Calculated properties

HSE gives Mg1 O4 Zn3 (No. 65) (-2.4% [100] uniaxial strain, lateral dimensions fixed) a calculated band-gap energy of 3.29 eV. Experimentally, Mg0.25Zn0.75O (alloy, wurtzite, P63mc) has a band gap of 3.8 eV (film, 300 K, optical absorption).
r²SCAN gives Co1 Ir2 Ta1 (No. 119) a cell volume per atom of 14.0 Å³/atom.
GGA-PBEsol gives Al4PNSb2 (Amm2) a frequency of the lowest Γ-point optical mode (negative values denote imaginary frequencies) of 37.83 cm⁻¹.
LDA predicts that Ni2 Zn1 Zr1 (No. 123) (in the unit cell of MgZrNi2) has a frequency of the lowest Γ-point optical mode (negative values denote imaginary frequencies) of 109.1 cm⁻¹.
PBEsol+D3(BJ) gives Al4 As4 Mg1 Se1 (No. 160) a ΔEf of -0.52 eV atom⁻¹.
GGA-PBEsol predicts that Ba2AgAs (R-3m) (remark: doubtful: two programs disagree under PBEsol) has a hole conductivity effective mass (directional harmonic mean) of 1.371 mₑ.
r²SCAN gives bismuth oxytelluride (No. 139) (uniaxial [001] strain of +2%) an average lateral strain of -0.410 %.
GGA-PBEsol gives Co4 Ga1 Mo1 Rh2 (No. 123) a calculated band-gap energy of 0.00 eV.